DFT results

Crystal  Space group  lab value  Functional  Remark  Result
tetragonal LuFe2Zn4  I4/mmm, tetragonal  -  DFT-r2SCAN  the magnetic order is undecided  maximum local magnetic moment 2.78 μB; Js 0.55 T; Fermi-level spin polarization magnitude 49 %; energy of the lowest non-ferromagnetic order relative to the ferromagnetic state 0.6 meV per magnetic atom
rhombohedral CaCu3SnTc3O12  R-3, rhombohedral  -  r2SCAN+U  the magnetic order is undecided  maximum local magnetic moment 1.62 μB; Js 0.00 T; energy of the lowest non-ferromagnetic order relative to the ferromagnetic state -142 meV per magnetic atom
triclinic RbNdTa2O6  P1, triclinic  -  DFT-r2SCAN  4f moments left out; the magnetic order is undecided  maximum local magnetic moment 0.08 μB; Js 0.01 T; Fermi-level spin polarization magnitude 5 %
CuTaF8  P-1  -  r2SCAN+rVV10  -  maximum local magnetic moment 1.18 μB; Js 0.00 T; energy of the lowest non-ferromagnetic order relative to the ferromagnetic state -111 meV per magnetic atom
triclinic SrBi2NiSe5  P-1, triclinic  -  DFT-r2SCAN  -  maximum local magnetic moment 0.57 μB; Js 0.00 T; Fermi-level spin polarization magnitude 0.00 %
orthorhombic Ca4TiO5  Cmcm, orthorhombic  -  r2SCAN+U  -  maximum local magnetic moment 1.15 μB; Js 0.00 T; energy of the lowest non-ferromagnetic order relative to the ferromagnetic state -272 meV per magnetic atom
VSI  C2/m  -  r2SCAN+rVV10  the magnetic order is undecided  maximum local magnetic moment 1.74 μB; Js 0.32 T; energy of the lowest non-ferromagnetic order relative to the ferromagnetic state 0.6 meV per magnetic atom
monoclinic AgAuF5  C2, monoclinic  -  r2SCAN+rVV10  -  maximum local magnetic moment 0.51 μB; Js 0.00 T; energy of the lowest non-ferromagnetic order relative to the ferromagnetic state -4 meV per magnetic atom
monoclinic Cs4AgCu4ZnHf2F24  C2/m, monoclinic  -  r2SCAN+U  -  maximum local magnetic moment 0.79 μB; Js 0.00 T; energy of the lowest non-ferromagnetic order relative to the ferromagnetic state -27 meV per magnetic atom
rhombohedral Mn2O3  R-3, rhombohedral  Mn2O3 (Pbca): ordered moment 4.2 μB (for Mn, 2 K, neutron powder diffraction)  r2SCAN+U  -  maximum local magnetic moment 4.06 μB; Js 0.00 T; energy of the lowest non-ferromagnetic order relative to the ferromagnetic state -18 meV per magnetic atom
orthorhombic Fe3V2O8  Cmce, orthorhombic  -  r2SCAN+U  the magnetic order is undecided  maximum local magnetic moment 3.45 μB; Js 0.94 T; energy of the lowest non-ferromagnetic order relative to the ferromagnetic state 0.0 meV per magnetic atom
Cs3Eu2Cl9  P-3m1  -  r2SCAN+rVV10  the magnetic order is undecided  maximum local magnetic moment 6.11 μB; Js 0.31 T; energy of the lowest non-ferromagnetic order relative to the ferromagnetic state -1 meV per magnetic atom